First-principles data

Crystal	Symmetry	Case	Functional	Result	experiment
Sc3CSe2	P-3m1	-	r2SCAN	formation enthalpy -1.51 eV per atom	-
tetragonal Ba₂Bi	I4/mmm	(001) slab	r²SCAN+rVV10	surface energy 0.43 J/m²	-
KSrSiTe3	C2/m	-	PBEsol's bands and phonons, by Fröhlich's formula	Fröhlich coupling constant α of the more strongly coupled carrier 2.4	-
orthorhombic RaAgAuGeS₄	P2₁2₁2	-	a search for surface states (r²SCAN)	calculated energy depth to which empty surface states extend into the bandgap 0.00 eV; calculated band gap narrowing due to occupied surface states 0.00 eV; calculated combined extension of occupied and unoccupied surface states into the gap 0.00 eV	-
Zr2VAl3	R-3m	-	r2SCAN	average energy of a set of vacancies 2.70 eV	-
tetragonal Na₈Ag₃Cd	P422	-	PBEsol	formation enthalpy -0.01 eV per atom	-
triclinic NaLi₅Ga₇AlSb₂Te₁₂	P1	-	r2SCAN	density 4.59 g/cm³; E_hull (compound itself excluded from the hull) 20 meV per atom; cohesion energy 2.98 eV per atom	-
trigonal ZnGe₂I₆	P3̄m1	-	r2SCAN	cell volume per atom 36.3 Å3/atom	-
cubic Ra₇Ba₂₅O₃₂	Pm3̄m	(310) slab	r2SCAN	surface energy 0.51 J/m²	-
ZnAl3SnP5	P1	-	r2SCAN	shear elastic modulus 48 GPa; Young's modulus (Y) 121 GPa	-
8H-silicon carbide	P6₃mc	(101̄0) slab	r²SCAN+rVV10	surface energy 4.02 J/m²	SiC (phase not stated): mean surface energy 2.8 J/m² (ceramic)
rhombohedral Mg₂TaB₄	R3̄m	(0001) slab	r2SCAN	surface energy 0.99 J/m²	-
cubic holmium titanate	Fd3̄m	-	r²SCAN+U	compression modulus 209 GPa	bulk modulus 213 GPa (high-pressure X-ray diffraction)
Zn9SnS10	C2	-	r2SCAN	shear elastic modulus 28 GPa; Young's modulus (Y) 75 GPa	-
orthorhombic LaPtGa	Pnma	-	r²SCAN+rVV10	formation enthalpy -1.11 eV per atom	-
monoclinic KTaW₂Te₃	P2₁/m	(102̄) slab	r²SCAN+rVV10	E_vac − E_F 4.33 eV	-
hexagonal KBeAs	P6₃/mmc	-	r²SCAN+rVV10	cell volume per atom 22.3 Å3/atom	-
Heusler Ru₂NbAl	-	(110) slab	r2SCAN	E_vac − E_F 4.48 eV	-
CaNi8Zn11Ge4	Imm2	-	r²SCAN+rVV10	shear elastic modulus 47 GPa; Young's modulus (Y) 127 GPa	-
orthorhombic FeAl₆	Cmcm	(111) slab	BEEF-vdW, on RPBE's structures	BEEF-vdW-computed energy of adsorption for OH -1.69 eV; Cl adsorption energy (BEEF-vdW) -1.79 eV; BEEF-vdW adsorption energy difference E_ads(Cl) − E_ads(OH) -0.09 eV	-
Li2GeI2Br2	R-3m	-	the study of doping limits (r²SCAN+rVV10, against HSE06's band edges)	lowest Fermi level attainable by p-type doping, referenced to the VBM 0.34 eV; CBM energy minus n-type Fermi-level pinning energy 1.44 eV; lesser of the p-type doping limit above E_V and the n-type doping limit below E_C 0.34 eV	-
α-tungsten disilicide	-	-	MS2	cell volume per atom 13.3 Å3/atom	volume 13.48 Å³/atom (diffraction)
Au2ScInO4	R-3m	-	r²SCAN+rVV10	cell volume per atom 14.1 Å3/atom	-
wurtzite zinc selenide	P6₃mc	-	r²SCAN+rVV10	formation enthalpy -0.82 eV per atom	ZnSe (cubic, F-43m): formation enthalpy -168 kJ/mol
orthorhombic CoSc₂HfO₆	Ibca	-	r²SCAN+U+rVV10	shear elastic modulus 72 GPa; Young's modulus (Y) 192 GPa	-
triclinic Ag₂₃InBAs₇S₃₂	P1	-	r²SCANh	density 4.86 g/cm³; E_hull (compound itself excluded from the hull) 19 meV per atom	-
orthorhombic bismuth indate	Pnma	-	r²SCAN+rVV10	magnetic moment per atom 0.00 μ_B/atom	-
tetragonal LaTh	P4/mmm	(100) slab	r2SCAN	surface energy 0.98 J/m²	-
orthorhombic HfCu₆Zn₂Al₂Si₂	Immm	-	r2SCAN	shear elastic modulus 76 GPa; Young's modulus (Y) 192 GPa	-
orthorhombic Cs₅B₂C₄	C222₁	-	r²SCAN+rVV10	density 2.41 g/cm³; E_hull (compound itself excluded from the hull) 137 meV per atom; cohesion energy 4.27 eV per atom; D(E_F) 0.50 per eV per atom	-
orthorhombic ScGaO₃	Pnma	-	HSE06	calculated E_gap 6.22 eV	-
trigonal Ru₂AlSi₂	P3̄m1	-	r2SCAN	magnetic moment per atom 0.00 μ_B/atom	-